(10-17) CuSr<sub>2</sub>O<sub>2</sub>Br surface in R-3m, no. 166 by r²SCAN+rVV10 => specific surface energy 0.68 J/m^2
zinc-blende ZnS in F-43m, no. 216 by r2SCAN meta-GGA => shear modulus μ 36 GPa, Young's modulus E 93 GPa [experiment: shear modulus 31.5 GPa (sphalerite, 298 K, isotropic average), Young's modulus 87.6 GPa]
Zn<sub>16</sub>AsS<sub>15</sub> in I-43m, no. 217 by HSE06 hybrid DFT => density 4.13 g cm⁻³
Ca2MgIr2 in Immm by r2SCAN meta-GGA (remark: the magnetic order is undecided) => maximum magnetic moment on an individual atom 0.27 Bohr magnetons, spontaneous magnetization 0.06 T, absolute spin polarisation at the Fermi level 24 %, ferromagnetic stabilization energy relative to the lowest competing magnetic order 2 meV per magnetic atom
LaMg<sub>2</sub>Ga<sub>2</sub> intermetallic in P4/mmm, no. 123, (111) facet by r2SCAN meta-GGA => specific surface energy 0.94 J/m^2
wolframite-type ScTaO4 in P2/c by r2SCAN meta-GGA => density 6.89 g cm⁻³, energy relative to competing phases -72 meV per atom, cohesive energy of the solid 7.35 eV/atom
Mg26CrO27 in I4/mmm by HSE06 hybrid DFT => calculated energy band gap 2.94 eV
LaSiBr in P-3m1, no. 164 by r²SCAN+D4 => cell volume per atom 27.9 Å3/atom
Sr2AgO2Cl in R-3m by r²SCAN+rVV10 => shear modulus μ 18 GPa, Young's modulus E 50 GPa
LaGeBr in P-3m1 by r²SCAN+rVV10 => net spin moment 0.00 Bohr magnetons per atom
LaRhGe2 in Cmcm by r²SCAN+rVV10 => ΔH<sub>f</sub> -0.94 eV/atom
cadmium zinc selenide (CdZn<sub>3</sub>Se<sub>4</sub>) in P-43m, no. 215, Cd-site In (In<sub>Cd</sub>) by the study of a defect (r²SCAN, against HSE06's band edges) => ΔE<sub>f</sub> of the defect at midgap under optimal growth conditions for its formation -0.25 eV
potassium thallium oxide (KTlO<sub>2</sub>) in R-3m, no. 166 by r2SCAN meta-GGA => elongation of the equilibrium crystal shape 1.08, flatness of the equilibrium crystal shape 1, relative area of the most exposed facet family in the Wulff construction 94 %, weighted surface energy γ̄ (Wulff shape) 0.44 J/m^2, formation energy of a 5 nm nanoparticle -1.118 eV/atom, Wulff shape sphericity Ψ 0.82
Ga<sub>27</sub>As<sub>26</sub>S in F-43m, no. 216 by r²SCANh => density 5.22 g cm⁻³
silver magnesium oxide (AgMg<sub>26</sub>O<sub>27</sub>) in I4/mmm, no. 139 by r2SCAN meta-GGA (remark: the magnetic order is undecided) => net spin moment 0.02 Bohr magnetons per atom
Sc<sub>2</sub>Au<sub>3</sub> intermetallic in I4/mmm, no. 139, (001) facet by r2SCAN meta-GGA => vacuum work function 4.66 eV